## Ac1 Al1 O6 Sn1 Sr1 [R3]
HSE06 results
volume per atom: 12 Å3/atom

## Ca1 Cd1 K2 P2 [Ibam]
r²SCAN results
volume per atom: 28 Å3/atom

## Al1 C1 Li1 [P6$_{3}$mc]
r²SCAN results
volume per atom: 10 Å3/atom

## As3 La4 Te1 [Cmmm]
r²SCAN results
volume per atom: 31 Å3/atom

## Mo4 P5 Pd1 [P6$_{3}$/mmc]
r²SCAN results
volume per atom: 15 Å3/atom

## SrHBr (strontium hydride bromide) [P4/nmm]
r2SCAN+rVV10 results
volume per atom: 21 Å3/atom
experiment: volume = 21.99 Å³/atom (diffraction)

## Ca1 Cd1 In2 [P4/mmm]
r²SCAN results
volume per atom: 25 Å3/atom

## Rb2GeCl6 [P63mc]
r²SCAN results
volume per atom: 28 Å3/atom

## Al1 In1 S3 [Cc]
HSE06+D3 results
volume per atom: 23 Å3/atom

## GaTaO$_{4}$ (gallium orthotantalate) [I4$_{1}$md]
r²SCAN results
volume per atom: 11 Å3/atom

## As1 Cs1 O6 W1 [P3]
r²SCAN results
volume per atom: 17 Å3/atom

## (HF)2(CO2) [Cm]
r2SCAN+rVV10 results
volume per atom: 13 Å3/atom